First-principles data

CrTl2RbCl6 (P21/c) by hybrid DFT (HSE06) -> maximum absolute site-projected moment within Cr spheres 2.77 μB
CoP2O6 (C2/c) by hybrid DFT (HSE06) -> maximum absolute site-projected moment within Co spheres 2.64 μB
K3VF6 (C2/m) by hybrid DFT (HSE06) -> maximum absolute site-projected moment within V spheres 1.55 μB
RbNaNbCl6 (P-31c) by hybrid DFT (HSE06) -> maximum absolute site-projected moment within Nb spheres 0.64 μB
RhLaSbO6 (P312) by hybrid DFT (HSE06) -> maximum absolute site-projected moment within Rh spheres 0.56 μB, maximum absolute site-projected moment within O spheres 0.12 μB
NbTaCrO6 (P42nm) by hybrid DFT (HSE06) -> maximum absolute site-projected moment within Cr spheres 2.51 μB, maximum absolute site-projected moment within Nb spheres 0.42 μB
Mn2FeV3P6O24 (P1) by hybrid DFT (HSE06) -> maximum absolute site-projected moment within Mn spheres 4.33 μB, maximum absolute site-projected moment within Fe spheres 4.04 μB, maximum absolute site-projected moment within V spheres 1.51 μB
Mn3(AsO4)2 (P21/c) by hybrid DFT (HSE06) -> maximum absolute site-projected moment within Mn spheres 4.26 μB
Co2AsP (P21/m) by hybrid DFT (HSE06) -> maximum absolute site-projected moment within Co spheres 0.86 μB
RhCu3F8 (C222) by hybrid DFT (HSE06) -> maximum absolute site-projected moment within Cu spheres 0.82 μB
Os2FeK3O9 (P-3m1) by hybrid DFT (HSE06) -> maximum absolute site-projected moment within Fe spheres 4.00 μB, maximum absolute site-projected moment within Os spheres 0.67 μB
CrH2F2 (C2/m) by hybrid DFT (HSE06) -> maximum absolute site-projected moment within Cr spheres 3.13 μB
CuB2O4 (I-42d) by hybrid DFT (HSE06) -> maximum absolute site-projected moment within Cu spheres 0.77 μB
NiFe2V3P6O24 (P1) by hybrid DFT (HSE06) -> maximum absolute site-projected moment within Fe spheres 3.56 μB, maximum absolute site-projected moment within Ni spheres 1.73 μB, maximum absolute site-projected moment within V spheres 0.81 μB
Fe3O2F2 (Pmma) by hybrid DFT (HSE06) -> maximum absolute site-projected moment within Fe spheres 3.46 μB
FeMgAgLaO6 (Pc) by hybrid DFT (HSE06) -> maximum absolute site-projected moment within Fe spheres 3.24 μB
Pa2YO6 (Immm) by hybrid DFT (HSE06) -> maximum absolute site-projected moment within Pa spheres 0.41 μB
V2AuO6 (P-1) by hybrid DFT (HSE06) -> maximum absolute site-projected moment within Au spheres 0.45 μB
C10H18Cl4CuN4 (P-1) by hybrid DFT (HSE06) -> maximum absolute site-projected moment within Cu spheres 0.67 μB
TiRbF4 (Cmcm) by hybrid DFT (HSE06) -> maximum absolute site-projected moment within Ti spheres 0.70 μB
NbCe3O7 (Cmcm) by hybrid DFT (HSE06) -> maximum absolute site-projected moment within Ce spheres 0.94 μB
Ba2IrO4 (I4/mmm) by hybrid DFT (HSE06) -> maximum absolute site-projected moment within Ir spheres 0.48 μB, maximum absolute site-projected moment within O spheres 0.15 μB; vs lab value: ordered moment 0.34 μB (for Ir, muon spin rotation)
TiNa2Cl4 (Pbam) by hybrid DFT (HSE06) -> maximum absolute site-projected moment within Ti spheres 1.57 μB
CrInI6 (C2) by hybrid DFT (HSE06) -> maximum absolute site-projected moment within Cr spheres 3.18 μB